Simulation summary

| crystal | symmetry | system | functional | remark | result | experiment |
|---|---|---|---|---|---|---|
| Ag3AuLa3 | Imm2 | (100) surface plane, t_film = 9.3 Å | hybrid DFT (HSE06) | - | work function Φ 3.06 eV | - |
| In3AgAu2Ca3 | P-62m | (10-10) surface plane, t_film = 20.5 Å | vdW-DF3-opt2 | doubtful | density of states N(E) averaged over approximately EF ± 0.2 eV 0.483 states/eV per atom | - |
| Pt2TaSe3Te3 | Cm | (010) surface plane, t_film = 5.8 Å | SOGGA | - | work function Φ 4.86 eV | - |
| TeSe2 | C2/m | sheet, 3-layer-thick film | HSE06+D3 | - | ionization potential 5.35 eV | - |
| Pd4RuSc5 | P4/mmm | (110) surface plane, t_film = 6.9 Å | vdW-DF-C09 | doubtful | density of states N(E) averaged over approximately EF ± 0.2 eV 0.749 states/eV per atom | - |
| MnBaF4 | Cmc2_1 | Ni replacing Mn (Ni_{Mn}), site fraction 1/4 | DFT (r2SCAN) | not the ground state | cell spin magnetic moment 17 μB; highest spin moment of any atom 4.373 μB | - |
| Al6Ga2Ag3 | R-3m | neutral Al vacancy (V_{Al}) (next to 9 Al and 3 Ga), 44-atom supercell, referenced to the pure elements | DFT (PBEsol) | doubtful | formation energy E_f 0.58 eV | - |
| Ag7Cu2 | C2/m | - | DFT (PBEsol) | - | density of states N(E) averaged over approximately EF ± 0.4 eV 0.266 states/eV per atom; VRH shear modulus G 35.47 GPa; Young's modulus (Voigt–Reuss–Hill average) 97.28 GPa; VRH Poisson's ratio 0.371; longitudinal wave velocity of the polycrystalline aggregate 4.061 km s⁻¹; S-wave velocity of the polycrystalline material 1.838 km s⁻¹ | - |
| La2SeS | P4/mmm | Cl replacing S (Cl_{S}), site fraction 1/8 | DFT (PBEsol) | - | substitution energy 0.88 eV | - |
| Hf2CN4 | P-3m1 | (11-20) surface plane, t_film = 5.3 Å | optB88-vdW | - | conduction band minimum below the vacuum level 3.53 eV | - |
| Ca8PN4 | F-43m | (001) surface plane, t_film = 15.7 Å | DFT (r2SCAN) | doubtful: it includes the strain energy of another functional's geometry | γ_surf 0.48 J m⁻² | - |
| Cd3BeS4 | I-42m | (100) surface plane, t_film = 14.0 Å | DFT (PBEsol) | - | γ_surf 1.10 J m⁻² | - |
| ScInS3 | P21/m | - | vdW-DF2 | doubtful: it includes the strain energy of another functional's geometry | formation energy -1.32 eV per atom | - |
| Sr3Cu2Ge3 | Cmcm | - | PET-OMat-S (machine-learned potential) | - | formation energy -0.45 eV per atom | - |
| Zn2BeTe2Se | Cm | - | hybrid DFT (HSE06) | - | formation energy -0.61 eV per atom | - |
| ε-InSe | P-6m2 | Pd substituting for Se (site 1 of 2), 1 in 16 | DFT-LDA | - | computed widest gap in the density of states around EF 0.705 eV; computed energy gap between occupied and unoccupied states 0.705 eV | undoped InSe (P-6m2): band gap 1.31 eV (4 K, near-band-edge photoluminescence peak) |